Calculated properties

Measurements on Fe3Sn2 (R-3m) find an ordered moment of 2.02 μB (rhombohedral, for Fe, 4.2 K) and a net moment of 1.26 μB/atom (roughly, at 5 K, by magnetometry, on a single crystal). GGA-PBE predicts that kagome Fe3Sn2 has a largest atomic moment of 2.15 μB, a magnetisation of 0.88 T, a size of the spin polarisation at Fermi level of 40 % and a lead of parallel spins over the best other order of 17 meV per magnetic atom.
r²SCAN+U predicts that CuCoFeO4 [Imma] has a largest atomic moment of 3.98 μB, a magnetisation of 0.63 T, a size of the spin polarisation at Fermi level of 11 % and a lead of parallel spins over the best other order of -96 meV per magnetic atom.